Calculated properties

Compound  Space group  Case  Method  Remark  Result  expt.
TiMo2B4  Immm  -  LAK  -  density of states within about 0.2 eV of the Fermi level 0.354 states/eV per atom  -
TlIn4I4Br  Immm  -  HSE06  -  energy of mixing from TlIn4I5 and TlIn4Br5 in the Immm structure 3.047 meV/atom  -
TiTaMo2  #225  -  PBEsol  -  elastic constant C44 37.92 GPa; Poisson's ratio (Hill average) 0.395; longitudinal speed of sound in a polycrystal 5.035 km/s; transverse speed of sound in a polycrystal 2.100 km/s; elastic Debye temperature 281.9 K  -
BaEu4Cd  P4/mmm  on the lattice of BaEu4Y  PBEsol  without LO-TO splitting  highest zone-center phonon frequency 97 cm-1  -
Pt2PdAl  #127  -  EAM (force field)  doubtful  bulk modulus 229 GPa  -
Zr4C2SbTe  #187  -  PET-OMat-S (machine-learned potential)  -  formation energy -0.89 eV/atom  -
NbRh2Al3  #123  (001) in-plane biaxial strain of -2%  HSE06  -  volume 14.0 Å³/atom  -
HgSnSTe  #12  -  r2SCAN+SOC  -  density of states within about 0.2 eV of the Fermi level 0.309 states/eV per atom  -
AlPS4  #23  -  r2SCAN+rVV10  doubtful: it includes the strain energy of another functional's geometry  energy relative to the I-4 structure 6.49 meV/atom  -
V4NbB4  #87  -  PBEsol  -  elastic constant C33 519.0 GPa; elastic constant C44 67.23 GPa; Poisson's ratio (Hill average) 0.276; longitudinal speed of sound in a polycrystal 7.949 km/s; transverse speed of sound in a polycrystal 4.419 km/s; elastic Debye temperature 660.6 K  -
La2GaSi3  #25  -  HSE06  doubtful: differences from other cells or methods may come from unequal k-meshes, smearings or other settings  density of states within about 0.2 eV of the Fermi level 0.400 states/eV per atom  -
GaAlAsSb  Pmc21  -  TPSS  doubtful: it includes the strain energy of another functional's geometry  formation energy -0.24 eV/atom  -
Sr2HgO2Cl2  #12  (001) in-plane biaxial strain of +0.5%  r2SCAN  -  calculated band gap 3.93 eV  -
SrGaP  P4/nmm  -  r2SCAN  -  calculated band gap 0.00 eV  -
YScO4  #8  -  r2SCAN  doubtful  hole mass (harmonic mean over directions) 1.940 m_e  -
AlGeSi6  #146  -  r2SCAN  -  volume 19.1 Å³/atom  -
HfZr2SiC4  P3m1  -  LAK  doubtful: it includes the strain energy of another functional's geometry  formation energy -0.23 eV/atom  -
HgP2  #194  -  HSE06+D3(BJ)  -  elastic constant C33 42.00 GPa; elastic constant C44 8.92 GPa; Poisson's ratio (Hill average) 0.235  -
SnPbGe3Si3  #6  (001) in-plane biaxial strain of -0.8%  PBEsol  -  longest distance from Ge to its first shell of neighbours 2.644 Å; strain normal to the (001) plane 0.427 %  -
Ti3InGa2  #123  -  PBEsol  -  volume 16.2 Å³/atom  -
Sr2AuAs  Fm-3m  -  PET-OMat-S (machine-learned potential)  -  volume 28.3 Å³/atom  -
MoCr2Al  #225  -  PBEsol+DMFT  -  largest lasting moment of a d shell in the paramagnet 1.157 μB; largest instantaneous moment of a d shell 2.326 μB; mass enhancement of the quasiparticles 2.295  -
Sn3SiO8  Immm  -  r2SCAN  -  hole mass (harmonic mean over directions) 1.414 m_e  -
Mg4ZnSe5  #160  uniaxial [1-100] strain of -1.5%  PBEsol  -  energy relative to the unstrained cell 0.849 meV/atom; uniaxial stress, positive in tension -0.707 GPa  -
NiAs-type NbS  P63/mmc  -2% uniaxial strain along [1-100]  MACE-MPA-0 (machine-learned potential)  -  volume 15.6 Å³/atom  unstrained NbS (P63/mmc): volume 15.42 Å³/atom (diffraction)
MgCdZnS3  #156  (0001) in-plane biaxial strain of -2.4%  HSE06  -  calculated band gap 2.68 eV  -
Y3PdCd2  #123  -  PET-OMat-S (machine-learned potential)  without LO-TO splitting  highest zone-center phonon frequency 163 cm-1  -
ScInAl2O6  P-3m1  at 12 GPa  LDA  -  calculated smallest direct gap 3.532 eV  -
Li2InGaSe4  #82  uniaxial [001] strain of +1%  r2SCAN  -  lattice constant a 5.905 Å; lattice constant c 11.41 Å; density 4.294 g/cm³; mean distance to the nearest neighbour 2.474 Å; shortest distance from Li to its first shell of neighbours 2.535 Å; longest distance from Li to its first shell of neighbours 2.568 Å  -
PtZn2Ga  #123  -  WC  -  formation energy -0.34 eV/atom  -
Ca2PdIn  P4/mmm  -  PBEsol  -  density of states within about 0.2 eV of the Fermi level 0.480 states/eV per atom; shear modulus (Hill average) 20.99 GPa; Young's modulus (Hill average) 54.96 GPa; elastic constant C11 75.03 GPa; elastic constant C12 30.46 GPa; elastic constant C13 42.58 GPa  -
Ag2HgSnS2Te2  #5  -  r2SCAN+D3(BJ)  -  volume 28.2 Å³/atom  -